DFT results

crystal  space group  case  method  remark  result  measured
beta-Fe$_2$PO$_5$  -  pressure: 5 GPa  r²SCAN  -  electronic density of states near the Fermi level (within about 0.4 eV) 0.138 states/eV per atom; largest single-site spin moment (m$_{max}$) 3.889 μ_B  Fe2PO5 (Pnma) at ambient pressure: ordered moment 4.22 μB (for Fe, the larger of two iron sites, at 12.1 K)
Li$_2$CoMn$_3$O$_8$  R3m, rhombohedral  (0001)-plane biaxial strain: +0.5%  BLYP+U  -  net magnetization 0.43 μB/atom  -
ordered Ta$_{0.25}$Nb$_{0.75}$S$_2$  P$\bar{6}$m2, hexagonal  -  r2SCAN+D3(BJ)  -  theoretical density 5.076 g/cm³; ⟨d$_{NN}$⟩ 2.469 angstrom; unit-cell edge length a 3.328 angstrom; length of lattice vector c 24.42 angstrom; mean distance d$_{avg}$ of the 6 nearest atoms from the Nb site 2.470 angstrom  -
ordered Zn$_{0.5}$Hg$_{0.5}$S$_{0.5}$Te$_{0.25}$Se$_{0.25}$  Pm, monoclinic  (001)-plane biaxial strain: -1.5%  GGA-PBE  -  distance from S to its farthest first-shell neighbor 2.612 angstrom; strain component in the direction normal to (001) 1.428 %  -
TiWRh$_2$  P4/mmm, tetragonal  -  PET-OMat-S (machine-learned potential)  -  single-crystal elastic constant C44 78.92 GPa; Poisson's ratio (Voigt–Reuss–Hill average) 0.340; v$_L$ (polycrystal) 5.264 km s⁻¹; polycrystalline shear wave velocity 2.594 km s⁻¹; Debye temperature from elastic constants 352.2 K  -
InGaP2  Pmn21  -0.75% biaxial strain in the (001) plane  r²SCAN  without LO-TO splitting  ω$_{max}$(Γ) 373 cm^-1  unstrained InGaP2 (alloy, F-43m): highest zone-centre phonon 372 cm⁻¹ (infrared transmission)
GaBP$_2$  P$\bar{6}$m2, hexagonal  -  rVV10  doubtful: the gap is so narrow that the bands may be inverted  CBM effective mass 0.12 m0  -
IrPdGe2  P21  -  GGA-PBEsol  -  computed electronic band gap 0.00 eV  -
ordered W$_{0.5}$Mo$_{0.5}$Se$_2$  -  atomically thin sheet  PBE0@PBE  -  EA 3.13 eV  -
NaAgIBr  R3m, rhombohedral  -  GGA-PBEsol  -  formation energy -0.93 eV/atom  -
ordered Ba$_{0.5}$Ca$_{0.5}$Hf$_{0.5}$Zr$_{0.5}$O$_3$  I$\bar{4}$, tetragonal  +1% equibiaxial strain in (100), other strain components zero  PBE0@PBE  -  computed electronic band gap 6.33 eV  -
ordered In$_{0.75}$Ga$_{0.25}$Se$_{0.5}$S$_{0.5}$  P3m1, trigonal  (0001)-plane biaxial strain: -3%  r2SCAN+rVV10  -  softest optical mode frequency at q = 0 (negative if unstable) 19.55 cm^-1  -
ZnSiSe$_3$  Cm, monoclinic  pressure: 1.5 GPa  rVV10  -  cell volume per atom 23.3 Å3/atom  -
CuInW$_2$O$_8$  P2, monoclinic  -  GGA-PBE  -  formation energy -1.89 eV/atom  -
Pb$_3$SnTi$_2$O$_9$  P4/mmm, tetragonal  -  LAK  -  computed electronic band gap 2.32 eV  -
Cu3Au-type PdAu$_3$  -  -  GGA-PBE  -  softest optical mode frequency at q = 0 (negative if unstable) 86.53 cm^-1  -
ordered HfS$_{1.5}$Se$_{0.5}$  P3m1, trigonal  -  PBE+D3(BJ)  -  VRH shear modulus G 27.91 GPa; E$_{VRH}$ 67.62 GPa; single-crystal elastic constant C11 138.8 GPa; single-crystal elastic constant C12 26.29 GPa; single-crystal elastic constant C13 8.64 GPa  -
bismuth monotelluride  Fm$\bar{3}$m, cubic  -  revTPSS  doubtful  electronic density of states near the Fermi level (within about 0.2 eV) 0.828 states/eV per atom; average Fermi velocity 11.45 10⁵ m/s  -
tetragonal barium titanate  P4mm, tetragonal  pressure: 8 GPa  rigid-ion Morse (force field)  doubtful; without LO-TO splitting  ω$_{max}$(Γ) 683 cm^-1  BaTiO3 (P4mm) at ambient pressure: highest zone-centre phonon 515 cm⁻¹ (single crystal, Raman)
YGa5N6  P-3m1  -  GGA-PBEsol  -  cell volume per atom 10.2 Å3/atom  -
Hf$_3$ZrC$_3$N  Pmmm, orthorhombic  -  MACE-MPA-0 (machine-learned potential)  -  cell volume per atom 12.4 Å3/atom  -
TiSnS$_4$  P$\bar{3}$m1, trigonal  (0001)-plane biaxial strain: -0.8%  PBE+D3(BJ)  -  unit-cell edge length a 3.503 angstrom; length of lattice vector c 11.41 angstrom; theoretical density 4.039 g/cm³; ⟨d$_{NN}$⟩ 2.491 angstrom; minimum first-shell coordination distance d$_{min}$ of Ti 2.442 angstrom; distance from Ti to its farthest first-shell neighbor 2.442 angstrom  -
KLaTa$_2$O$_6$  P4/mmm, tetragonal  -  SevenNet-l3i5 (machine-learned potential)  -  formation energy -2.78 eV/atom  -
ordered Mo$_{0.75}$W$_{0.25}$S$_2$  Pmm2, orthorhombic  -  GFN1-xTB (tight binding)  doubtful: it relaxed to a cell whose proportions differ from the given one's by over 8%  softest optical mode frequency at q = 0 (negative if unstable) 21.58 cm^-1  -